Simulation summary

Calculations on Ag1 Al1 Cu3 Ni3 (space group No. 160) with EAM (force field) yield a G_VRH of 25.10 GPa, an E_VRH of 70.69 GPa, an elastic stiffness coefficient c11 of 203.0 GPa, an elastic stiffness coefficient c12 of 105.3 GPa, an elastic stiffness coefficient c13 of 80.30 GPa and an elastic stiffness coefficient c33 of 219.6 GPa.
With HSE, we obtain for Na4 P2 Sn1 (space group No. 166) a density of electronic states g(E) within roughly 0.2 eV on either side of the Fermi level of 0.299 states/eV per atom.
With HSE, we obtain for SrAg2SiTe3Se (space group P1) a volume per atom of 30.1 Å3/atom.
Calculations on 1T-PtS2 with DD-r2SCANH yield a calculated Eg of 1.18 eV. In experiments on it, the band gap is 0.95 eV.
With r²SCAN, we obtain for Ca3 Hf1 O9 Sc2 (space group No. 164) a formation energy per atom of -3.14 eV per atom.
Calculations on Ag2 Cu1 S2 Se2 Si1 (space group No. 5) with PET-MAD-S 1.6 (machine-learned potential) yield a volume per atom of 21.6 Å3/atom.
With r2SCAN+D3(BJ), we obtain for C6H6BrN (space group No. 11) (at 6 GPa) a unit-cell edge length a of 5.743 angstrom, a lattice parameter b of 5.694 angstrom, a lattice parameter c of 7.368 angstrom, a mass density of 2.373 g/cc, an average nearest-neighbor distance of 1.195 angstrom and a distance from nitrogen to the closest atom in its first coordination shell of 1.303 angstrom. Measurements on C6H6BrN (P21/m) find a = 6.189, b = 6.614, c = 7.835 Å (single crystal, 120 K, single-crystal X-ray diffraction, on the paper's own axes).
Calculations on Ca1 Pd1 Si1 (space group No. 14) with GGA-PBEsol yield a unit-cell edge length a of 5.818 angstrom, a lattice parameter b of 5.668 angstrom, a lattice parameter c of 7.706 angstrom, a mass density of 5.076 g/cc, an average nearest-neighbor distance of 2.573 angstrom and an interaxial angle β in the conventional cell of 116.0 °.